Computed values

- silver orthovanadate (C2/c, No. 15), temperature: 300: Boltzmann equation in r2SCAN+U mean relative phonon linewidth at 300 K (BTE, r2SCAN+U) 9.65 %
- barium tin oxide Ba3SnO (P6_3/mmc, No. 194): r²SCAN mass density 5.52 g cm⁻³, E_hull (compound itself excluded from the hull) 14 meV/atom, E_coh per atom 4.05 eV per atom
- Y4Cr2NbSbO14 (P222_1, No. 17): r2SCAN+U, Reuss's bound at 300 K Reuss bound on the bulk modulus at T = 300 K calculated with r²SCAN+U 177.3 GPa
- alpha-bismuth tetratitanate: HSE06 300 K lattice thermal conductivity (LTC) along a from the Peierls–Boltzmann equation using HSE06 2.69 W/(m·K), lattice thermal conductivity along the b axis at 300 K from the Boltzmann transport equation with HSE06 3.24 W/(m·K), lattice part of the thermal conductivity parallel to c at 300 K (Boltzmann transport theory, HSE06 hybrid DFT) 2.40 W/(m·K), Λ50 at 300 K (phonon BTE, HSE06) 7.0 nm, isotropic average of κl at 300 K in the absence of isotopic disorder (HSE06 Boltzmann transport calculation) 2.78 W/(m·K), τ_4ph⁻¹/τ_tot⁻¹ for heat-carrying phonons at T = 300 K (HSE06, Boltzmann equation) 9.0 %
- NaSbTe2 (R-3m): DD-r2SCANH with spin-orbit coupling theoretical bandgap 1.0 eV; vs measured: NaSbTe2 (alloy, Fm-3m): band gap 0.47 eV
- Ga3AsS3 (P6_3mc, No. 186): r2SCAN+rVV10 mean atomic volume 22 A^3/atom
- CsInGe2I6 (R3, No. 146): at 0 K, r2SCAN+rVV10 largest component of the clamped Pockels tensor 67.69 pm/V, largest product of refractive index cubed and clamped Pockels coefficient 1258.3 pm/V, best-direction ratio of clamped n³r to the dielectric constant along the field 47.38 pm/V
- Ge2Te3 (P-31m): r2SCAN+rVV10 mass density 5.22 g cm⁻³, E_hull (compound itself excluded from the hull) 33 meV/atom, E_coh per atom 3.15 eV per atom
- sodium niobium sulfide NaNbS2 (P6_3/mmc, No. 194): HSE06 theoretical bandgap 1.1 eV
- FeSbO4 (Cmmm): r2SCAN+U (remark: without LO-TO splitting) highest-frequency Γ mode without LO–TO splitting 759 cm⁻¹
- Ba3GaN3H2 (P2_1, No. 4): a learned potential, on a structure that the potential relaxed and DFT didn't volume after relaxation with a machine-learning interatomic potential instead of DFT 17.98 A^3/atom, energy of formation ΔEf from a machine-learned interatomic potential at the geometry optimized with that potential rather than DFT -0.651 eV per atom, ML-potential decomposition energy (negative if stable, structure relaxed by the potential and not by DFT) 29 meV/atom
- BeGaBO4 (I-4, No. 82): r²SCAN G 96 GPa, Young modulus 245 GPa
- cooperite (platinum monosulfide): r²SCAN lattice thermal conductivity κa at 300 K from r2SCAN BTE calculations 75.92 W/(m·K), lattice thermal cond. κ_latt ∥ b (T = 300 K, r2SCAN, Boltzmann eq.) 75.92 W/(m·K), κL along c at 300 K (r2SCAN-BTE) 73.60 W/(m·K), phonon mean free path at 50% cumulative lattice thermal conductivity at 300 K (BTE, r2SCAN) 189.4 nm, isotopically pure average lattice thermal conductivity at 300 K (r2SCAN, BTE) 78.88 W/(m·K), four-phonon scattering fraction for heat-carrying modes at 300 K from the Boltzmann transport equation with r2SCAN 9.1 %
- magnesium copper phosphide MgCuP (F-43m, No. 216), (331)-oriented surface: r²SCAN surface energy 0.8 J m⁻²
- Be2SiON2 (I-4m2, No. 119): HSE06 mean atomic volume 8 A^3/atom
- barium zinc tantalum oxide Ba2ZnTaO6 (Fm-3m, No. 225), (110)-oriented surface: r2SCAN+rVV10 surface energy 1.1 J m⁻²
- ordered ZnI0.5Br2.5 (C2, No. 5): r2SCANh theoretical bandgap 3.2 eV
- potassium thallium tantalum oxide KTlTa2O6 (Fm-3m, No. 225): HSE06 theoretical minimum direct energy gap 1.80 eV
- AgPb2Cu2V3O12 (I4_1/acd, No. 142), temperature: 300: Boltzmann equation in PET-OMat, on a structure that the potential relaxed and DFT didn't directionally averaged lattice contribution to the thermal conductivity at 300 K (MLFF + BTE) 0.80 W/(m·K), highest principal lattice thermal conductivity at 300 K from the Peierls–Boltzmann equation with a machine-learned force field 0.90 W/(m·K), MLIP-BTE phonon thermal conductivity at 300 K, minimised over all directions 0.62 W/(m·K), ratio of κL along the most conductive direction to that along the least conductive at 300 K (Boltzmann transport, ML interatomic potential) 1.44, average isotopically pure lattice thermal conductivity at 300 K (BTE, machine-learning potential) 0.80 W/(m·K), average phonon linewidth as a percentage of frequency at 300 K from a BTE calculation with a machine learning potential (MLP) 7.91 %
- calcium zirconium antimonide CaZrSb (P4/nmm, No. 129), spin-orbit: if heavy: Ziman's formula (on r2SCAN's electron-phonon coupling, with PBEsol's spin-orbit correction) phonon-limited TCR at 300 K (r2SCAN, including any SOC correction) 0.360 % per K
- KHf2Pt2BiSb2 (P3m1, No. 156): r²SCAN mass density 9.61 g cm⁻³, E_coh per atom 4.84 eV per atom
- lithium barium bismuth fluoride Li2BaBiF6 (Fm-3m, No. 225): r²SCAN B0 86 GPa
- Cu2AgSi3P3S3(10-10) surface (P31m, No. 157): r²SCAN ionization potential 5.2 eV
- barium titanium tungsten oxide BaTiWO6 (Pmc2_1, No. 26), (010)-oriented surface: r2SCAN+rVV10 ionization potential 6.1 eV
- MnTi2GeO6 (R3, No. 146): r2SCAN+U G 37 GPa, Young modulus 100 GPa
- SrBe2B (Cmmm): r2SCAN+rVV10 B0 62 GPa
- Tc5Si3 (Pbam), (010) surface: r²SCAN surface energy 1.9 J m⁻²
- strontium niobium oxide Sr6Nb7O21 (R-3, No. 148): r2SCAN+rVV10 spectral width of the transparent region above the lowest plasmon frequency 2.57 eV, width of the photon-energy interval showing hyperbolic behaviour 0.00 eV, CIELAB chroma 74, color coordinate L* 39, color coordinate a* 69, CIE b* 27
- zinc chromium telluride ZnCrTe2 (I-42d, No. 122), (100)-oriented surface: r²SCAN surface energy 0.4 J m⁻²
- Nb2SiTe4 (P21/c), no spin: r2SCAN+rVV10 B0 40 GPa
- barium nickel oxide Ba4NiO5 (P4/nmm, No. 129): r2SCAN+U net spin moment 0.0 μB per atom
- Zn2Ge5N8 (Pmn2_1, No. 31): r²SCAN B0 168 GPa